{"compound": "BeCd₄Se₂Te₃", "space_group": "Cm", "method": "PBE0", "remark": "without LO-TO splitting", "ω_max(Γ) [cm⁻¹]": 476}
{"compound": "γ-P₃N₅", "system": "at 4 GPa", "method": "r2SCAN", "computed electronic band gap [eV]": 3.31, "measured": "P3N5 (amorphous): optical gap = 5.1 eV (film, approximate value)"}
{"compound": "AgTe₂S", "space_group": "Cm", "method": "r2SCAN", "V/N [Å3/atom]": 26.8}
{"compound": "W₃NbC₄", "space_group": "P6̄m2", "method": "r2SCAN", "ΔH_f [eV per atom]": -0.24}
{"compound": "Rb₂PBr₅", "space_group": "I4mm", "method": "PBEsol", "K_0 [GPa]": 12}
{"compound": "SrNi₃ZnAl", "space_group": "P2/m", "method": "MACE-MPA-0 (machine-learned potential)", "K_0 [GPa]": 82}
{"compound": "NbZr₄Zn₃", "space_group": "P4/mmm", "method": "r²SCAN-L", "N(E) within ~0.2 eV of E_F [states/eV per atom]": 0.792}
{"compound": "PdCu₄", "space_group": "I4/m", "system": "+2.25% uniaxial deformation along [001]", "method": "r2SCAN", "V/N [Å3/atom]": 12.3, "measured": "unstrained PdCu4 (P42/m): volume = 12.44 Å³/atom (diffraction)"}
{"compound": "LaPdZnGe₂", "space_group": "I4̄m2", "method": "WC", "N(E) within ~0.2 eV of E_F [states/eV per atom]": 0.248}
{"compound": "FeN₄", "space_group": "P1̄", "method": "LDA", "total magnetic moment per atom [μB per atom]": 0.02}
{"compound": "Zr₂Hf₃Ir", "space_group": "R3̄m", "method": "r2SCAN", "ρ_0λ along c [10⁻¹⁶ Ω m²]": 11.78}
{"compound": "Se₂Br", "space_group": "C2/m", "method": "HSE06+D3(BJ)", "V/N [Å3/atom]": 26.4}